rev-vdW-DF2 gives germanium telluride [F-43m, #216] a ΔHf of 0.19 eV per atom. Experimentally, GeTe (R3m) has a formation enthalpy of -49.6 kJ/mol (at 298 K).
PBE predicts that ordered Cd0.5Zn0.5S0.2Se0.8 [Cm, #8] has a ΔHf of -0.65 eV per atom.
r2SCAN gives Ag2 La2 O10 Si3 [I4/mmm, #139] a ΔHf of -2.59 eV per atom.
PBE predicts that YCoGe5 [P4/mmm] has a ΔHf of -0.24 eV per atom.
PBE predicts that SnGeS4 [Cmmm] has a ΔHf of -0.06 eV per atom.
PBE+U gives F7 Fe1 Na2 V1 [Ima2, #46] a ΔHf of -3.00 eV per atom.
PBE predicts that Ge1 Ni1 Ru1 Si1 [Pm, #6] (remark: doubtful: it includes the strain energy of another functional's geometry) has a ΔHf of -0.39 eV per atom.
PBE predicts that Ag5 Cl2 N1 [R-3m, #166] has a ΔHf of 0.20 eV per atom.
PBEsol gives Cr1 Cs3 F12 Ti2 [Amm2, #38] a ΔHf of -3.07 eV per atom.
PBE predicts that Zr2TiTaSi8 [P2] (remark: doubtful: it includes the strain energy of another functional's geometry) has a ΔHf of -0.52 eV per atom.
PET-OMat-S (machine-learned potential) predicts that ordered Hg0.5Zn0.5S [P3m1, #156] has a ΔHf of -0.43 eV per atom.
SCAN gives ordered BaGeSe1.5Te1.5 [Cm, #8] (remark: doubtful: it includes the strain energy of another functional's geometry) a ΔHf of -0.77 eV per atom.